ReAlSn (P4/nmm, No. 129)
functional: vdW-DF3-opt1
remark: doubtful: it includes the strain energy of another functional's geometry
formation energy from the elements: 0.03 eV/atom

KAsF6 (R-3, No. 148)
functional: r2SCAN meta-GGA
average volume per atom: 13.8 Å³ per atom
observed: volume 14.17 Å³/atom (291 K, diffraction)

Sr2IrRhN2 (Pmmm, No. 47)
functional: r2SCAN meta-GGA
density: 7.466 g cm⁻³
⟨d_NN⟩: 2.155 Å
cell parameter a: 3.745 Å
unit cell dimension b: 3.775 Å
unit cell dimension c: 7.841 Å
average distance from the Rh site to its 2 nearest neighbors: 1.888 Å

Ti3Ru4Cu (Pmmm, No. 47)
functional: DFT (PBEsol)
formation energy from the elements: -0.47 eV/atom

TaPt2Se2S3Te (Cm, No. 8)
functional: HSE06+D3(BJ)
calculated bandgap: 0.00 eV

LiCaP (P4/nmm)
functional: HSE06 hybrid DFT
calculated minimum direct band gap: 1.904 eV

InGaPSb (P3m1, No. 156)
functional: r2SCAN meta-GGA
remark: without LO-TO splitting
highest-frequency Γ mode without LO–TO splitting: 312 1/cm

K2Na2OSe (P4mm, No. 99), -1.6% equibiaxial strain in (100)
functional: DFT (PBEsol)
lowest zone-center optical phonon frequency (negative if imaginary): -44.21 1/cm
⟨ε_∞⟩: 3.781
long-wavelength index of refraction (isotropic average): 1.945

W2Ta (Cmcm, No. 63)
functional: r2SCAN meta-GGA
lowest zone-center optical phonon frequency (negative if imaginary): 122.5 1/cm

Sn2SiGe5 (Cm, No. 8), +1% equibiaxial strain in (001)
functional: revM06
calculated bandgap: 1.53 eV

LuCuOS (R-3m, No. 166)
functional: DFT (PBEsol)
m_h* (harmonic average over directions): 0.735 mₑ
Voigt–Reuss–Hill shear modulus: 58.92 GPa
VRH Young's modulus: 153.7 GPa
C11: 209.4 GPa
C12: 106.3 GPa

In2Sb (P6_3/mmc, No. 194)
functional: HISS+SOC
remark: without LO-TO splitting
highest-frequency Γ mode without LO–TO splitting: 116 1/cm

BaWSe4 (I4_1/amd, No. 141), +2% equibiaxial strain in (001)
functional: r2SCAN meta-GGA
ε_zz (z normal to the (001) plane): -0.732 %

Nb2Pt (I4/mcm, No. 140), +1.6% equibiaxial strain in (001)
functional: DFT (PBEsol)
remark: without LO-TO splitting
highest-frequency Γ mode without LO–TO splitting: 273 1/cm

CdZn2S2Se (Cmc2_1, No. 36)
functional: HSE06 hybrid DFT
calculated bandgap: 2.62 eV

Ca2AgAuP2 (C2/m, No. 12)
functional: r²SCAN+D4
electronic density of states near the Fermi level (within about 0.4 eV): 0.118 states/eV per atom

In3N2As (P3m1, No. 156)
functional: r2SCAN meta-GGA
remark: without LO-TO splitting
highest-frequency Γ mode without LO–TO splitting: 537 1/cm

Ir (R-3m, No. 166)
functional: DFT (PBEsol)
electrical resistivity at 300 K: 8.7 uOhm cm
observed: Ir (Fm-3m): resistivity 4.71 μΩ cm (wrought metal)

Sb3AsNb4O16 (P1, No. 1)
functional: HSE06 hybrid DFT
calculated minimum direct band gap: 3.523 eV
m_h* (harmonic average over directions): 1.708 mₑ

LiZrPdGa (F-43m, No. 216)
functional: PET-OMAD-S+D3(BJ) (machine-learned potential)
formation energy from the elements: -0.68 eV/atom

MgHgS2 (Pmc2_1, No. 26)
functional: mBJ
m_h* (harmonic average over directions): 0.789 mₑ

BiSbAlS4Cl (Cm, No. 8)
functional: rVV10
calculated bandgap: 1.52 eV

CaRu2GeP (Fmm2, No. 42)
functional: PET-MAD-S 1.6 (machine-learned potential)
average volume per atom: 17.0 Å³ per atom

AgAsSe2 (R3m, No. 160)
functional: PBE0
calculated minimum direct band gap: 1.706 eV
observed: AgAsSe2 (rocksalt (B1), Fm-3m): band gap 0.9 eV